At the r2SCAN level, an Ag-on-Cd substitution in CdGaSbSe (#160) (25% Ag-doped) shows a cell parameter a of 4.289 angstrom, a cell parameter along the c axis of 21.43 angstrom, a mean dopant–neighbour distance over the 4 closest atoms of 2.656 angstrom and a ΔV_atom/V_atom of -1.360 %.

At the r2SCAN level, Ge substituting for B (site 1 of 4) in Al3B4N6As (R3m) (6.25% Ge) shows a cell parameter a of 2.958 angstrom, a cell parameter along the c axis of 50.85 angstrom, a mean nearest-neighbor distance dNN of the dopant site of 1.888 angstrom and a ΔV_atom/V_atom of 2.365 %.

At the PBEsol level, TbCuGe (#186) shows a cell parameter a of 4.202 angstrom, a cell parameter along the c axis of 7.235 angstrom, a mass per unit volume of 8.859 g/cm³, an average nearest-neighbor distance of 2.606 angstrom and a shortest interatomic contact of 2.447 angstrom. Experiment gives TbCuGe (P63mc) a = 4.249 Å (polycrystal, 300 K, powder XRD).

At the r2SCAN level, Ge substituting for Sn in TlSn2Br5 (Fmmm) (1 in 8) shows a cell parameter a of 11.96 angstrom, a lattice parameter b of 11.97 angstrom, a cell parameter along the c axis of 14.56 angstrom, a mean dopant–neighbour distance over the 8 closest atoms of 3.233 angstrom and a ΔV_atom/V_atom of 0.627 %.

According to r2SCAN, Zr substituting for Ti in HfTiCu2Ge4 (P4mm) (1 in 4) has a cell parameter a of 3.737 angstrom, a cell parameter along the c axis of 9.004 angstrom, a mean dopant–neighbour distance over the 12 closest atoms of 2.868 angstrom and a ΔV_atom/V_atom of 1.386 %.

At the r2SCAN level, an Al-on-Ni substitution in Rh₂PtNi (#123) (on 1 of 8 sublattice sites) shows a cell parameter a of 3.776 angstrom, a cell parameter along the c axis of 3.804 angstrom, a mean dopant–neighbour distance over the 12 closest atoms of 2.689 angstrom and a ΔV_atom/V_atom of 0.415 %.

According to r2SCAN, Al substituting for Mg in MgHf2In3 (Cmmm) (1 in 6) has a cell parameter a of 4.207 angstrom, a lattice parameter b of 13.58 angstrom, a cell parameter along the c axis of 4.453 angstrom, a mean dopant–neighbour distance over the 12 closest atoms of 3.089 angstrom and a ΔV_atom/V_atom of -0.520 %.

According to r2SCAN, Fe substituting for Cu in NiAs-type SnCu (P63/mmc) (1 in 16) has a cell parameter a of 4.132 angstrom, a cell parameter along the c axis of 5.029 angstrom, a mean dopant–neighbour distance over the 8 closest atoms of 2.646 angstrom and a ΔV_atom/V_atom of -0.029 %.

According to r2SCAN, a Sb-on-Ti substitution in NiAs-type titanium monosulphide (on 1 of 18 sublattice sites) has a cell parameter a of 3.291 angstrom, a cell parameter along the c axis of 6.523 angstrom, a mean dopant–neighbour distance over the 6 closest atoms of 2.741 angstrom and a ΔV_atom/V_atom of 3.162 %.

At the r2SCAN level, Hf substituting for Zr (site 1 of 3) in Zr5Ga2C3 (C2/m) (1 in 15) shows a cell parameter a of 5.780 angstrom, a lattice parameter b of 3.337 angstrom, a cell parameter along the c axis of 16.91 angstrom, a mean dopant–neighbour distance over the 6 closest atoms of 2.372 angstrom and a ΔV_atom/V_atom of -0.256 %.

According to r2SCAN, a S-on-N substitution (next to 1 Al and 2 Si) in SrAlSiN₃ (#4) (on 1 of 24 sublattice sites) has a cell parameter a of 5.773 angstrom, a lattice parameter b of 5.216 angstrom, a cell parameter along the c axis of 5.738 angstrom, a mean dopant–neighbour distance over the 3 closest atoms of 2.221 angstrom and a ΔV_atom/V_atom of 2.676 %.

At the PBEsol level, a Sr-on-Ba substitution (10-fold site) in barium chromate(V) (#166) (on 1 of 6 sublattice sites) shows a cell parameter a of 5.662 angstrom, a cell parameter along the c axis of 21.00 angstrom, a mean dopant–neighbour distance over the 10 closest atoms of 2.784 angstrom and a ΔV_atom/V_atom of -1.771 %.

At the r2SCAN level, Y₂Rh₂Zn (#15) shows a cell parameter a of 10.12 angstrom, a lattice parameter b of 5.353 angstrom, a cell parameter along the c axis of 7.655 angstrom, a mass per unit volume of 7.502 g/cm³, an average nearest-neighbor distance of 2.675 angstrom and a cell angle beta (conventional cell) of 106.5 deg.

According to PBEsol, a thin (001)-oriented layer of Pd₄Ni (approximately 9 Å thick, {100} in cubic notation) has a cell parameter a of 2.716 angstrom, an average nearest-neighbor distance of 2.623 angstrom and a thickness between the outermost atoms of 7.307 angstrom.

At the r2SCAN level, a Ti-on-Cd substitution in hexagonal cadmium(II) selenide (5.56% Ti-doped) shows a cell parameter a of 4.338 angstrom, a cell parameter along the c axis of 7.075 angstrom, a mean dopant–neighbour distance over the 4 closest atoms of 2.574 angstrom and a ΔV_atom/V_atom of -0.151 %.

According to r2SCAN, a Zn-on-Ge substitution in Y₅Ge₃C (#193) (on 1 of 12 sublattice sites) has a cell parameter a of 8.481 angstrom, a cell parameter along the c axis of 6.510 angstrom, a mean dopant–neighbour distance over the 7 closest atoms of 3.123 angstrom and a ΔV_atom/V_atom of 0.286 %.

At the HSE06 level, a Br-on-Cl substitution in RbRuCl₆ (#166) (on 1 of 24 sublattice sites) shows a cell parameter a of 10.06 angstrom, a cell parameter along the c axis of 8.509 angstrom, a mean nearest-neighbor distance dNN of the dopant site of 2.425 angstrom and a ΔV_atom/V_atom of 1.062 %.

At the r2SCAN level, Sc₃Cu₄Si₄ (#12) shows a cell parameter a of 7.507 angstrom, a lattice parameter b of 13.03 angstrom and a cell parameter along the c axis of 3.941 angstrom.

According to HSE06, a sheet of GaSF has a cell parameter a of 3.646 angstrom and a thickness between the outermost atoms of 2.692 angstrom.

At the r2SCAN level, Zn substituting for Al in beta-Al2TiO5 (Cmcm) (1 in 12) shows a cell parameter a of 3.599 angstrom, a lattice parameter b of 9.378 angstrom, a cell parameter along the c axis of 9.740 angstrom, a mean dopant–neighbour distance over the 6 closest atoms of 2.030 angstrom and a ΔV_atom/V_atom of 1.250 %.

According to r2SCAN, an Al-on-Ge substitution in Na₂BeGeSe₄ (#82) (on 1 of 4 sublattice sites) has a cell parameter a of 6.599 angstrom, a cell parameter along the c axis of 8.811 angstrom, a mean dopant–neighbour distance over the 4 closest atoms of 2.381 angstrom and a ΔV_atom/V_atom of -0.821 %.

According to r2SCAN+D3(BJ), an As-on-Se substitution (site 3 of 4) in InGa₇Se₄S₄ (#6) (on 1 of 8 sublattice sites) has a cell parameter a of 6.452 angstrom, a lattice parameter b of 3.725 angstrom, a cell parameter along the c axis of 15.57 angstrom, a mean dopant–neighbour distance over the 3 closest atoms of 2.394 angstrom and a ΔV_atom/V_atom of -1.248 %.

According to PBEsol, CoPdNi₂ (#156) has a cell parameter a of 2.569 angstrom, a cell parameter along the c axis of 8.166 angstrom, a mass per unit volume of 10.06 g/cm³, an average nearest-neighbor distance of 2.460 angstrom and a shortest interatomic contact of 2.412 angstrom.

According to r2SCAN, Zr substituting for Hf in Hf2WCr3 (R-3m) (6.25% Zr) has a cell parameter a of 5.067 angstrom, a cell parameter along the c axis of 12.60 angstrom, a mean dopant–neighbour distance over the 16 closest atoms of 3.025 angstrom and a ΔV_atom/V_atom of 0.122 %.

At the PBEsol level, YAgS₂ (#10) shows a cell parameter a of 6.482 angstrom, a lattice parameter b of 3.996 angstrom and a cell parameter along the c axis of 6.888 angstrom.

According to r2SCAN, a Rb-on-Cs substitution in Cs₂PdHgCl₆ (#139) (on 1 of 6 sublattice sites) has a cell parameter a of 7.476 angstrom, a cell parameter along the c axis of 10.73 angstrom, a mean dopant–neighbour distance over the 12 closest atoms of 3.750 angstrom and a ΔV_atom/V_atom of -0.658 %.

At the r2SCAN level, a Na-on-Sr substitution in SrScAs (#139) (on 1 of 10 sublattice sites) shows a cell parameter a of 4.414 angstrom, a cell parameter along the c axis of 16.00 angstrom, a mean dopant–neighbour distance over the 13 closest atoms of 3.545 angstrom and a ΔV_atom/V_atom of -0.841 %.

According to r2SCAN, As substituting for In in chalcopyrite AgInSe2 (I-42d) (1 in 8) has a cell parameter a of 6.156 angstrom, a cell parameter along the c axis of 11.86 angstrom, a mean dopant–neighbour distance over the 4 closest atoms of 2.607 angstrom and a ΔV_atom/V_atom of 0.008 %.

At the r2SCAN level, NbCo2Cu (Fm-3m) shows a cell parameter a of 5.798 angstrom, a mass per unit volume of 9.350 g/cm³, an average nearest-neighbor distance of 2.510 angstrom and a shortest interatomic contact of 2.510 angstrom.

According to HSE06, PbFe₂HfO₆ (#31) (remark: not the ground state) has a cell parameter a of 7.693 angstrom, a lattice parameter b of 5.609 angstrom, a cell parameter along the c axis of 5.362 angstrom, a mass per unit volume of 8.518 g/cm³, an average nearest-neighbor distance of 2.051 angstrom and a shortest interatomic contact of 1.999 angstrom.

According to r2SCAN, a Ta-on-vanadium substitution in V₂Pd₉Al (#123) (on 1 of 8 sublattice sites) has a cell parameter a of 3.866 angstrom, a cell parameter along the c axis of 11.70 angstrom, a mean dopant–neighbour distance over the 12 closest atoms of 2.740 angstrom and a ΔV_atom/V_atom of 0.524 %.

At the PBEsol level, Ge₅S₂Se₂Te (#8) shows a cell parameter a of 6.773 angstrom, a lattice parameter b of 3.910 angstrom and a cell parameter along the c axis of 16.52 angstrom.